Simulation summary

ordered Ge0.25Si0.75O2 (C2), +1.6% equibiaxial strain in (001) by HSE06 => calculated band gap 6.90 eV
Y2SSe2 (P-6m2) by HSE06@PBE => calculated band gap 1.86 eV
Ce3ZrO8 (C2/c) by r2SCAN+SOC => calculated band gap 2.11 eV
Na3As-type trirubidium antimonide, -4.5% uniaxial deformation along [1-100] by PBE0@PBE => calculated band gap 1.24 eV [experimental value: unstrained Rb3Sb (β, cubic): band gap 1.0 eV]
BeS3 (P-421m) by HSE06@PBE => calculated band gap 2.73 eV
MgZn2S2Se (P3m1) by HSE06@PBE => calculated band gap 2.87 eV
B1 lead monoselenide by r2SCAN => calculated band gap 0.67 eV [experimental value: band gap 0.26 eV (NaCl type, at L)]
ZrMoPtSe6 (R3) by PW91 => calculated band gap 0.00 eV
wurtzite MgTe (P63mc), +0.8% uniaxial strain along [0001] by HSE06@PBE => calculated band gap 3.10 eV [experimental value: unstrained MgTe (β, wurtzite, P63mc): band gap 3.49 eV (direct)]
ScPb2SbO6 (Fm-3m) by PBE => calculated band gap 2.68 eV
Y3Pd4 (R-3), +1.5% uniaxial strain along [0001] by LAK => calculated band gap 0.00 eV
Ge3S5Se (P3m1), cell parameters taken from Sn3S5Se by HSE06 (remark: doubtful: the step to a band edge, which was taken from another method's bands, may not hold here) => calculated band gap 0.91 eV
ordered CuIn0.5Ga0.5O2 (P2/m), -3% uniaxial deformation along [100] by GW (G0W0 from PBEsol) => calculated band gap 1.84 eV
demicheleite-(Br) (bismuth thiobromide) (Pnma), uniaxial ε_[010] = +2.25%, ε_⊥ = 0 by PBE0@PBE => calculated band gap 3.15 eV [experimental value: unstrained BiSBr (Pnma): optical gap 1.96 eV (optical absorption)]
L10 PtPd, biaxially strained by -1.5% in the (001) plane, cell otherwise fixed by PBE => calculated band gap 0.00 eV
WSSe (R3m) by PBE0@PBE => calculated band gap 1.91 eV [experimental value: WSSe (R3m): optical gap 1.84 eV (film, 1 layer, photoluminescence band centre)]